Computed values

Compound & Space group & Case & Functional & Remark & Result & observed \\
\hline
NaLaRu$_{2}$O$_{6}$ & Amm2 & +2% isotropic strain within the (001) plane & PBE & - & density of states within about 0.2 eV of the Fermi level 0.543 states/eV per atom; spin polarisation near the Fermi level -1.41 %; largest spin moment on one atom 0.462 μB; energy relative to the unstrained cell 8.885 meV/atom; mean in-plane stress, positive in tension 6.047 GPa & - \\
B20 NiSi & P213 & +2.4% uniaxial strain along [001], other dimensions held & PET-OMat-S (machine-learned potential) & - & energy relative to the unstrained cell 4.164 meV/atom; uniaxial stress, positive in tension 4.711 GPa & - \\
Y2TaAsO8 & Cm & -3% biaxial strain in the (100) plane & r²SCAN & - & calculated smallest direct gap 3.784 eV & - \\
AgInTe2 & R3m & +1.6% biaxial strain in the (11-20) plane, other dimensions held & PBE & - & mean distance to the nearest neighbour 2.830 Å; shortest distance from In to its first shell of neighbours 2.785 Å; longest distance from In to its first shell of neighbours 2.995 Å & - \\
TiSTe & P$\bar{6}$m2 & - & PBE & doubtful: it includes the strain energy of another functional's geometry & energy of formation -0.84 eV per atom & - \\
ordered Hf$_{0.5}$Zr$_{0.5}$N & P$\bar{6}$m2 & [1$\bar{1}$00] axis strained uniaxially by +1.6% & PBEsol & - & lattice constant a 3.177 Å; lattice constant c 5.398 Å; density 10.59 g/cm³; mean distance to the nearest neighbour 2.254 Å; shortest distance from N to its first shell of neighbours 2.248 Å; longest distance from N to its first shell of neighbours 2.300 Å & - \\
GeZr$_{2}$O$_{6}$ & Immm & in the HfZr$_{2}$O$_{6}$ lattice & LDA & - & calculated band gap 0.63 eV & - \\
Cu$_{4}$BiAs$_{3}$S$_{4}$ & Pm & - & SevenNet-l3i5 (machine-learned potential) & - & shear modulus (Hill average) 16.57 GPa; Young's modulus (Hill average) 45.22 GPa & - \\
Ti$_{9}$Nb & P$\bar{6}$m2 & [0001] axis strained uniaxially by -1.5% & r²SCAN & - & lattice constant a 2.941 Å; lattice constant c 23.10 Å; density 5.027 g/cm³; mean distance to the nearest neighbour 2.850 Å; shortest distance from Nb to its first shell of neighbours 2.938 Å; longest distance from Nb to its first shell of neighbours 2.941 Å & - \\
BaSrZr$_{2}$O$_{6}$ & P4/mmm & - & MACE-MPA-0+D3(BJ) (machine-learned potential) & - & volume 14.9 Å³ per atom & - \\
BaCaSn$_{2}$O$_{6}$ & P4/mmm & - & LDA & - & mean electron mass 0.21 electron masses & - \\
TaSe2 & - & sheet & r²SCAN & - & density of states within about 0.2 eV of the Fermi level 0.773 states/eV per atom & - \\
beta-iron tetraphosphide & - & -3% isotropic strain within the (001) plane & PBEsol & doubtful & hole mass (harmonic mean over directions) 0.748 m_e & - \\
portlandite CaH$_{2}$O$_{2}$ & - & - & rev-vdW-DF2 & - & elastic constant C13 12.63 GPa; elastic constant C33 48.15 GPa; elastic constant C44 13.28 GPa; Poisson's ratio (Hill average) 0.247 & C13 = 8.4 GPa (single crystal, Brillouin scattering), C33 = 32.6 GPa (portlandite), C44 = 11.4 GPa (single crystal, Brillouin scattering), Poisson's ratio = 0.23 (single crystal, Brillouin scattering) \\
Fe$_{9}$Ga$_{2}$Si & I4/mmm & - & PET-OMat-S (machine-learned potential) & - & volume 11.5 Å³ per atom & - \\
TiSnS$_{4}$ & P$\bar{3}$m1 & +2.4% isotropic strain within the (0001) plane & PBE+D3(BJ) & - & strain normal to the (0001) plane -1.600 % & - \\